Simulation summary

GGA-PBEsol run on SrMgGa3 (space group I-4m2), lattice fixed to that of SrMgAl3 finished: average DOS within approximately ±0.2 eV of the Fermi level = 0.274 states/eV per atom
HSE06 run on La3YLu2Se3S3 (space group Cm) finished: average DOS within approximately ±0.4 eV of the Fermi level = 0.342 states/eV per atom
GGA-PBEsol run on Ta5VCN5 (space group P3m1) finished: minimum optical phonon frequency ω_min at the Γ point (imaginary modes negative) = 70.69 cm-1, basal-plane ρe-ph at 300 K = 16.65 μΩ-cm, e-ph resistivity at 300 K (I ∥ c) = 221.2 μΩ-cm, λep = 0.198, mean free path of electrons at 300 K = 10.66 nm
HSE06 run on Ta4Rh4Ga2BiSb (space group I-4) finished: calculated direct band gap = 1.413 eV
PBEsol+SOC run on Fr2NbSeBr5 (space group I4mm) (remark: doubtful: it includes the strain energy of another functional's geometry) finished: ΔEf = -1.4 eV per atom
HSE06 run on cubic ReO3, pressure: 6 GPa finished: calculated band gap = 0.0 eV; vs experimental value: ReO3 (Pm-3m) at ambient pressure: band gap = 0 eV (a metal, no gap)
r2SCAN+SOC run on MgIr2 (space group Fd-3m) finished: average DOS within approximately ±0.2 eV of the Fermi level = 0.901 states/eV per atom
SCAN+rVV10 run on InSbTeSSe (space group Pm) finished: electron band mass = 0.20 m₀
r²SCAN run on Ba2SrSO6 (space group Fm-3m) (remark: doubtful) finished: harmonic average of the effective mass of holes over crystal directions = 2.186 m₀
MACE-MPA-0 (machine-learned potential) run on CsCl-type PdAl finished: cell volume per atom = 14 A^3/atom
GGA-PBEsol run on Ru2Cu2Co (space group Immm) finished: vL (polycrystal) = 5.818 km/s, transverse acoustic velocity vT in polycrystalline form = 2.992 km/s, Debye temperature from elastic wave velocities = 435.1 K
WC run on AlPSe4 (space group I-4) finished: electron band mass = 0.66 m₀